Sr2GaTe4 in P21/m by GGA-PBEsol → volume 32.2 Å³/atom
Zn2CdMgO4 in I-4, #82, As_{O}, site fraction 1/16 by DFT-LDA (remark: doubtful) → net spin moment of the cell 0.332 μB, largest spin moment on one atom 0.173 μB
YB6 in Pm-3m by HSE → density of states within about 0.4 eV of the Fermi level 0.104 states/eV per atom
Cd3ZnSe4 in P-43m, #215, substitutional vanadium impurity at the Zn site, site fraction 1/4 by SevenNet-0+D3(BJ) (machine-learned potential) → substitution energy 0.71 eV
In4GaP2As3 in C2 by r²SCAN → volume 26.1 Å³/atom
Al2SrGe2O8 in P-3, #147 by GGA-PBEsol → elastic constant C44 27.76 GPa, Poisson's ratio (Hill average) 0.331, longitudinal speed of sound in a polycrystal 6.130 km/s, transverse speed of sound in a polycrystal 3.083 km/s, elastic Debye temperature 419.3 K
CuN3C3H4Cl in P-1, #2, neutral C_{i}, 24-atom supercell by PBEsol+SOC → net spin moment of the cell 1.998 μB, largest orbital moment on one atom, in size 0.022 μB
ZrScPSe in R3m, #160 by r2SCAN+rVV10 → formation energy -1.68 eV/atom
PoBiBr in P3m1, #156, free-standing 2D crystal, 1 layer thick by HSE06+D3(BJ) → calculated band gap 1.99 eV
Zn6IrCaBa in P3m1, #156 by PET-OMat-S (machine-learned potential) (remark: doubtful: the cell and its end members may not have kept one structure) → energy of mixing from Ca2IrZn6 and Ba2IrZn6 in the P-3m1 structure 36.24 meV/atom
InLiSe2 in R-3m, #166, (10-10) slab, 9.0 Å slab by PBEsol+D3 → calculated band gap 0.00 eV [experimental value: bulk InLiSe2 (Pna21): band gap 2.83 eV (300 K, UV-vis-NIR transmission)]
CrTe2I in C2/m, sheet, 1 layer by r2SCAN+rVV10 → largest spin moment on one atom 3.326 μB
PtRuTa2 in I4/mmm, #139 by HSE → density of states within about 0.2 eV of the Fermi level 0.524 states/eV per atom, mean Fermi velocity 6.780 10⁵ m/s
WTe2, Sb_{Te} in a sheet, site fraction 1/24 by HSE → calculated widest gap near the Fermi level 1.316 eV, calculated gap between filled and empty levels 0.000 eV
Ni2MoSi3 in Pmc2_1, #26, substitutional vanadium impurity at the Mo site, site fraction 1/4 by GGA-PBEsol → density of states within about 0.4 eV of the Fermi level 0.289 states/eV per atom
Bi2AuPt in R-3m, #166 by r²SCAN → density of states within about 0.4 eV of the Fermi level 0.404 states/eV per atom
AuCo4Nb in F-43m, #216, neutral Nb_{Au}, 24-atom supercell, referenced to the pure elements by r2SCAN+rVV10 (remark: doubtful: it includes the strain energy of another functional's geometry) → formation energy -0.58 eV
V4ZnAlC2 in Amm2 by GGA-PBEsol → calculated band gap 0.00 eV
Mo2W4Ta3 in P-3m1, #164, neutral Mo_{Ta} (next to 1 Mo, 3 Ta and 4 W), 36-atom supercell by r²SCAN → mean outward shift of the defect site's first shell of neighbours -0.025 Å, largest shift of a host atom 0.030 Å
Pb3Mg2S3Se2 in Cm, #8, neutral V_{Pb} (site 1 of 3), 30-atom supercell, referenced to the pure elements by r²SCAN → formation energy 2.38 eV
CuAgBa2 in R3m, #160, neutral V_{Ag}, 28-atom supercell, referenced to the pure elements by GGA-PBEsol → formation energy 0.96 eV
SnZnCu2Se4 in I-42m, #121, Y_{Sn}, site fraction 1/4 by HSE (remark: doubtful: it includes the strain energy of another functional's geometry) → substitution energy -2.40 eV
LaAt3 in Cmcm, sheet, 1 layer by DFT-LDA → electron affinity 3.93 eV
Rb4Cs4Te3Se in I4mm, #107 by GGA-PBEsol → transverse speed of sound in a polycrystal 1.196 km/s, elastic Debye temperature 107.6 K
Pd7Rh2 in P-31m, #162, neutral Pd_{Rh}, 27-atom host supercell, Pd-rich regime by r²SCAN → formation energy 0.10 eV
Cd5SSe2Te2 in Cm, #8, P_{Se} (site 1 of 2), site fraction 1/6 by r²SCAN → lattice constant a 14.67 Å, lattice constant b 4.360 Å, lattice constant c 10.85 Å, mean distance from the doped site to its 4 nearest neighbours 2.497 Å, change in volume per atom -0.924 %
Ir2Si in Fm-3m, (110) surface, 11.9 Å film by r²SCAN (remark: doubtful) → density of states within about 0.2 eV of the Fermi level 0.752 states/eV per atom
NbCs2OCl5 in I4mm, #107, neutral V_{Cl} (site 2 of 2), 36-atom supercell by GGA-PBEsol (remark: doubtful) → net spin moment of the cell 0.500 μB, largest spin moment on one atom 0.174 μB
Sn3In5 in P4/mmm, #123, Pb_{Sn} (site 1 of 2), Pb doping level: 16.7% by r2SCAN+SOC → density of states within about 0.4 eV of the Fermi level 0.471 states/eV per atom
Mo3WSe6Te2 in P-6m2, #187, neutral W_{Mo} (site 1 of 2), 36-atom supercell, referenced to the pure elements by r2SCAN+rVV10 → formation energy 0.41 eV
Ga3CuGd in I4mm, #107 by GGA-PBEsol → magnetic moment 1.40 μB/atom
CuIn3As2Se2 in P-4m2, neutral As vacancy, 32-atom cell by SG4 → calculated gap between filled and empty levels 0.000 eV